First-principles data

- Lu2Zr2S7 (space group #227): GGA-PBEsol ΔEf -1.6 eV per atom
- K2NaLiZn2Te4 (space group #21): PET-OMAD-S (machine-learned potential) cell volume per atom 29 Å³ per atom
- K2HgSnSe4 (space group I-42m), -1.5% biaxial strain in the (001) plane: HSE06 hybrid DFT (remark: without LO-TO splitting) highest phonon wavenumber at q = 0 (without LO–TO splitting) 245 cm^-1
- CoGe2 (space group Pnnm), on the lattice of IrGe2: r2SCAN meta-GGA density of states within about 0.2 eV of the Fermi energy 0.360 states/eV per atom, maximum local spin moment 0.924 Bohr magnetons
- GaAlNAs (space group #115), using the GaAlNP cell parameters: PET-OMat-S (machine-learned potential) (remark: without LO-TO splitting) highest phonon wavenumber at q = 0 (without LO–TO splitting) 569 cm^-1
- NbB2 (space group I41/amd): r2SCAN meta-GGA ρph(300 K) in the ab plane 9.198 μΩ-cm, c-axis electron-phonon resistivity at 300 K 10.02 μΩ-cm, electron-phonon coupling constant λ 0.692, electron mean free path at 300 K 7.059 nm; vs expt.: NbB2 (C32, hexagonal, P6/mmm): resistivity 12 μΩ cm; NbB2 (P6/mmm): resistivity 12 μΩ cm (298 K, probably sintered sample), electron–phonon coupling constant 0.36 (polycrystal, by McMillan's formula, McMillan formula from calorimetric Tc and Debye temperature)
- Ca6Se3O2 (space group #12), (001) plane strained biaxially by -1%: r2SCANh cell volume per atom 22 Å³ per atom
- Sr2LaTaO6 (space group C2/m): GGA-PBEsol theoretical direct gap Eg,dir 3.902 eV